First-principles data

SrMg2PAs (space group P3m1) by PET-MAD-S 1.6 (machine-learned potential) -> volume 24 Å3/atom
MoSi (space group Cmcm, orthorhombic) by PET-OMat-S (machine-learned potential) -> volume 14 Å3/atom
NiSe<sub>2</sub> (space group P-3m1, trigonal) by rVV10 -> volume 19 Å3/atom [experimental value: NiSe2 (Pa-3): volume 17.65 Å³/atom (diffraction)]
Sc<sub>2</sub>Zr<sub>2</sub>FeRuCo<sub>2</sub> (space group I4mm, tetragonal) by AM05 -> volume 15 Å3/atom
zinc-blende GaN by r2SCAN -> volume 11 Å3/atom [experimental value: GaN (P63mc): volume 11.52 Å³/atom (diffraction)]
CaLaGa<sub>2</sub>Si<sub>2</sub> (space group P-3m1, trigonal) by PBEsol -> volume 21 Å3/atom
Au<sub>3</sub>AsTe<sub>4</sub> (space group I-42m, tetragonal), +2.25% biaxial strain in the (001) plane by r2SCAN -> volume 31 Å3/atom
Ba<sub>3</sub>CaMg<sub>2</sub> (space group P4/mmm, tetragonal) by HSE06 -> volume 47 Å3/atom
CaZrPt<sub>2</sub>Al (space group I-4m2, tetragonal) by PET-OMAD-S (machine-learned potential) -> volume 20 Å3/atom
Cu<sub>2</sub>GaBTe<sub>4</sub> (space group I-4, tetragonal), +0.5% uniaxial strain along [100] by rev-vdW-DF2 -> volume 25 Å3/atom
RuPdAs (space group P4/nmm) by HSE06 -> volume 15 Å3/atom
LaYS<sub>3</sub> (space group Cmcm, orthorhombic) by MACE-MPA-0 (machine-learned potential) -> volume 25 Å3/atom
GaAl<sub>2</sub>BN<sub>4</sub> (space group I-4, tetragonal), -1% biaxial strain in the (001) plane by SOGGA -> volume 9 Å3/atom
Ca<sub>2</sub>Si (space group Fm-3m, cubic), +4.5% uniaxial strain along [001] by WC -> volume 31 Å3/atom
AgCu (space group R-3m) by r2SCAN -> volume 15 Å3/atom
Mg<sub>2</sub>LaZnP<sub>3</sub> (space group P6<sub>3</sub>/mmc, hexagonal) by r2SCAN -> volume 23 Å3/atom